Computed values

Task: estimate the HSE06 result for TiSmO₃Cl (C2/m).
Answer: volume 16 Å³ per atom
As measured, it has a volume of 15.44 Å³/atom (diffraction).

Q: What does r2SCAN+rVV10 give for Sc2InS (P63/mmc)?
A: The volume is 21 Å³ per atom.